Calculated properties

| compound | space group | experimental value | theory | atomic volume [Å^3/atom] |
|---|---|---|---|---|
| cubic BTO | No. 221 | volume 13.14 Å³/atom (298 K, diffraction) | SevenNet-l3i5 (machine-learned potential) | 13 |